DFT results

SnTaNbO6 (Cm) was studied in r²SCAN, where its calculated gap slope with log volume equals 6.97 eV.
Ti3NbIn2 (Cmmm) was studied in r²SCAN, where its electrons per atom (filled shells, In 5p) equals 2.5 and its band centre from the Fermi level (filled shells, In 5p) equals -2.67 eV.
Pd$_3$In (Pmmn) was studied in r²SCAN, where its volume equals 16.0 Å³ per atom.
Within r²SCAN+rVV10, Tl$_3$Br$_2$Cl (Immm) is found to have a field gradient Vzz (Br) of 0.46 ×10²¹ V/m², a field gradient's asymmetry (Br) of 0.37, a quadrupole coupling size (Br) of 3.46 MHz, a highest NQR line (Br) of 1.77 MHz, a field gradient Vzz (Cl) of -0.43 ×10²¹ V/m² and a field gradient's asymmetry (Cl) of 0.50.
CaMg2OsH8 (P-3m1) was studied in r²SCAN + SOC, where its valence spin splitting equals 0.00 meV, its valence spin splitting coefficient α equals 0.00 eV Å, its conduction spin splitting equals 0.00 meV and its conduction spin splitting coefficient α equals 0.00 eV Å.
Within r²SCAN+U, RaVSi$_2$O$_7$ (I4/mmm) is found to have a mean Bader basin volume (Ra) of 27.6 Å³, a mean Bader basin volume (V) of 7.7 Å³, a mean Bader basin volume (Si) of 2.7 Å³ and a mean Bader basin volume (O) of 15.1 Å³.
Within r²SCAN+rVV10, C$_7$H$_7$Cl$_2$CuN$_7$ (P$\bar{1}$) is found to have a volume of 11.7 Å³ per atom. Experiment gives it a volume of 12.40 Å³/atom (173 K, diffraction).
CsBH$_4$ (cesium borohydride) (P4$_2$/nmc) was studied in r²SCAN, where its volume equals 16.4 Å³ per atom.
tetragonal InAgCoLa2 (P4/mmm, No. 123) was studied in r²SCAN, where its mean Bader charge (La) equals 1.19 e, its mean Bader charge (Co) equals -1.00 e, its mean Bader charge (Ag) equals -1.10 e and its mean Bader charge (In) equals -0.28 e.
Sc$_3$GaO (C2/m) was studied in r²SCAN, where its volume equals 17.9 Å³ per atom.
Tl2MnI5 (P1) was studied in r²SCAN+U+rVV10, where its band centre from the Fermi level (filled shells, I 5p) equals -1.89 eV.
Ca$_3$Ni$_2$Ge$_4$ (C2/m) was studied in r²SCAN, where its unscreened plasma energy of free electrons equals 3.90 eV, its least unscreened plasma energy over polarisations equals 1.69 eV, its lowest plasmon equals 14.00 eV, its sunlight absorbed by an opaque piece equals 50 %, its daylight through a 10 nm film equals 42 % and its width of hyperbolic range equals 0.25 eV.
MgVO2 (R-3m) was studied in r²SCAN+U, where its electron density of states mass equals 0.40 m_e, its effective density of conduction states at 300 K equals 6.4e+18 per cm³, its distance to the next conduction band of its spin equals 0.94 eV, its hole mass equals 5.0 m_e, its hole density of states mass equals 10 m_e and its effective density of valence states at 300 K equals 8.2e+20 per cm³.
Within r²SCAN, YTiRuSi$_2$ (I$\bar{4}$m2) is found to have a mean interband ε2 from 800 to 2500 nm of 28.
Within r²SCAN, Ca2Ni4RuGe3 (P-4m2) is found to have a mean Bader charge (Ca) of 1.39 e, a mean Bader charge (Ni) of -0.37 e, a mean Bader charge (Ru) of -0.34 e and a mean Bader charge (Ge) of -0.32 e.
Within r²SCAN+rVV10, rhombohedral YNaK2I6 (R3, No. 146) is found to have a mean Bader basin volume (K) of 23.5 Å³, a mean Bader basin volume (Na) of 10.1 Å³, a mean Bader basin volume (Y) of 15.9 Å³ and a mean Bader basin volume (I) of 56.3 Å³.